DFT results

Q: What does DFT (PBE) give for phosphorus replacing germanium (P_Ge) (site 4 of 7) in SnGe7Si2 (space group Cm) (1 out of 21)?
A: The density of states within about 0.4 eV of the Fermi level is 0.160 states/eV per atom.

Task: estimate the rVV10 result for a (001) film of TaSi2 (about 8 Å thick, with Al for the outermost Si).
Answer: density of states within about 0.2 eV of the Fermi level 0.317 states/eV per atom

Q: What does PET-OMAD-S (machine-learned potential) give for the (100) face of InSc2YN4 (space group I-4m2) (t_film = 4.7 Å)?
A: The surface energy is 0.98 J/m².

Task: estimate the DFT (PBEsol) result for the neutral sulfur vacancy (V_S) in a sheet of WS2 (36-atom host supercell).
Answer: height between the outermost atoms 3.253 Å, mean outward shift of the defect site's first shell of neighbours -0.021 Å and largest shift of a host atom 0.092 Å

Experiment gives the (0001) surface of Zn (P63/mmc) a surface energy of 0.575 J/m² (hcp, single crystal, (0001) face, cleavage).
Q: What does MACE-MPA-0 (machine-learned potential) give for the (0001) face of hcp Zn (space group P6_3/mmc) (t_film = 7.0 Å)?
A: The surface energy is 0.34 J/m².

Task: estimate the DFT (PBEsol) result for the neutral copper vacancy (V_Cu) in CuKO (space group I4/mmm) (36-atom host supercell).
Answer: mean outward shift of the defect site's first shell of neighbours 0.277 Å and largest shift of a host atom 0.281 Å

Q: What does DFT (PBE) give for the (10-10) surface of TiSiC2 (space group P63mc) (8.4 Å film)?
A: The electron affinity is 4.29 eV.

Task: estimate the DFT-LDA result for CSi5 (space group C2/m).
Answer: energy of formation 0.21 eV per atom

As measured, bulk TaBiO4 (P-1) has a band gap of 2.77 eV (powder, UV-visible diffuse reflectance).
Task: estimate the HSE06@PBE result for the (110) face of TaBiO4 (space group I4_1/amd) (t_film = 7.9 Å).
Answer: computed smallest direct gap 4.432 eV

Q: What does WC give for the (100) face of WTiO5 (space group Pmn2_1) (t_film = 7.6 Å)?
A: The ionization potential is 7.05 eV.

Task: estimate the r2SCAN meta-GGA result for PdPtTi2Si2 (space group Pmn2_1).
Answer: lattice constant a 3.785 Å, lattice constant b 6.346 Å, lattice constant c 7.366 Å, density 8.511 g/cm³, mean distance to the nearest neighbour 2.479 Å and shortest distance between two atoms 2.396 Å

Experimentally, bulk TlSe (I4/mcm) has a band gap of 0.74 eV (298 K).
Task: estimate the HSE03 result for the (101) surface of TlSe (space group I4/mcm) (10.3 Å film) (remark: doubtful: the cells may differ in a second way, such as a distortion that only some of them made, so their differences needn't come from the stated change).
Answer: computed band gap 0.95 eV

Experiment gives Ga2PAs (alloy, F-43m) a band gap of 2.0 eV (300 K).
Q: What does HSE06@PBE give for Ga2PAs (space group P3m1)?
A: The computed band gap is 1.62 eV.

Task: estimate the WC result for a neutral interstitial lithium atom (Li_i) in TiZrHfGeO8 (space group I-4) (24-atom supercell, referenced to the pure elements) (remark: doubtful: it includes the strain energy of another functional's geometry).
Answer: defect formation energy 0.63 eV

Q: What does HSE06@PBE give for a (110) film of InN (about 11 Å thick, with Ga for the outermost In)?
A: The computed smallest direct gap is 0.936 eV.

Q: What does DFT (PBEsol) give for mercury replacing sodium (Hg_Na) in Be2Na2O3 (space group P2_1/c) (1 out of 8) (remark: doubtful: the moment doesn't fit the electron count, so bands are partly filled on this k-mesh)?
A: The net spin moment of the cell is 0.623 μB and the largest spin moment on one atom is 0.102 μB.